Computed values

1. perovskite CdO3Tc: DFT (r2SCAN) mass per unit volume 7.50 g cm⁻³, energy relative to competing phases -14 meV per atom, cohesive energy of the solid 4.69 eV atom⁻¹
2. MgNa2O12Si5 [C2, monoclinic]: DFT (r2SCAN) magnetic moment per atom 0.00 μ_B/atom
3. AsCsMgO4 [P2_1/c, monoclinic]: DFT (r2SCAN) mass per unit volume 3.81 g cm⁻³, energy relative to competing phases -46 meV per atom, cohesive energy of the solid 4.51 eV atom⁻¹
4. FeLiO4Ti [P2_12_12_1, orthorhombic]: r2SCAN+U (remark: the magnetic order is undecided) magnetic moment per atom 0.00 μ_B/atom [experimental value: FeLiO4Ti (spinel, Fd-3m): saturation moment per atom = 0.011 μB (not the sample quenched from 1000 C)]
5. thorium nitride chloride [P4/nmm, tetragonal]: DD-r2SCANH with spin-orbit coupling Eg^dir − Eg (DD-r2SCANH) 0.32 eV
6. Cu2S3SeY2 [P-1, triclinic]: DFT (r2SCAN) mass per unit volume 5.20 g cm⁻³, energy relative to competing phases 5 meV per atom, cohesive energy of the solid 4.99 eV atom⁻¹
7. CsGaH4 [Pnma, orthorhombic]: DFT (PBEsol) magnetic moment per atom 0.00 μ_B/atom
8. B2CCo3Mn3 [P-6, hexagonal]: DFT (r2SCAN) magnetic moment per atom 1.40 μ_B/atom
9. LiAs3Se5 [P-1]: DFT (r2SCAN) volume per atom 25.2 Å³/atom
10. Cl2Cu3O4Sr2 [I4/mmm, tetragonal]: r2SCAN+rVV10 (remark: the magnetic order is undecided) largest atom-resolved magnetic moment 0.66 μ_B, saturation magnetization 0.06 T, ferromagnetic stabilization energy relative to the lowest competing magnetic order -58 meV per magnetic atom [experimental value: ordered moment = 0.8 μB (single crystal, for Cu, 10 K, neutron diffraction)]
11. Ga2LaNi [Cmmm, orthorhombic]: r2SCAN+rVV10 mass per unit volume 7.17 g cm⁻³, energy relative to competing phases -5 meV per atom, cohesive energy of the solid 4.48 eV atom⁻¹, DOS at EF 0.64 per eV per atom
12. Ba4OSb2 [I4mm, tetragonal]: DFT (r2SCAN) magnetic moment per atom 0.00 μ_B/atom
13. Ca2H6Ru [Fm-3m, cubic]: DFT (PBE) magnetic moment per atom 0.00 μ_B/atom
14. anatase-type tin dioxide: hybrid DFT (HSE06) volume per atom 13.5 Å³/atom [experimental value: SnO2 (P42/mnm): volume = 11.92 Å³/atom (diffraction)]
15. LiMoO4Tl [P6_3, hexagonal]: DFT (r2SCAN) partial charge on oxygen from Bader analysis -1.11 e
16. BaAl2O(BO3)2 [C2]: DFT (r2SCAN) mass per unit volume 2.84 g cm⁻³, energy relative to competing phases 52 meV per atom, cohesive energy of the solid 6.48 eV atom⁻¹
17. Li7N8Sc2U2 [I4/mmm, tetragonal]: DFT (r2SCAN) mass per unit volume 4.70 g cm⁻³, energy relative to competing phases 171 meV per atom, cohesive energy of the solid 4.74 eV atom⁻¹, DOS at EF 0.23 per eV per atom
18. CsPt2 [Fd-3m, cubic]: DFT (PBE) computed bandgap 0.00 eV
19. AlCo4Nb2Si [P4/mmm, tetragonal]: DFT (r2SCAN) computed bandgap 0.00 eV
20. Ac2S5Zr [Pbam, orthorhombic]: DFT (r2SCAN) first-stage gravimetric sulfur release capacity 4.5 %
21. mercury(I) tellurite [Pma2, orthorhombic]: DFT (r2SCAN) high-frequency dielectric constant ε∞ (r2SCAN) 4.99
22. indium(I) tetrafluoroborate [I-42m, tetragonal]: DFT (r2SCAN) magnetic moment per atom 0.00 μ_B/atom
23. Sr2Co2O5 [Pmmm]: DFT (r2SCAN) heat of formation -2.06 eV atom⁻¹
24. SrMnO2 [Cmcm]: r2SCAN+rVV10 volume per atom 14.4 Å³/atom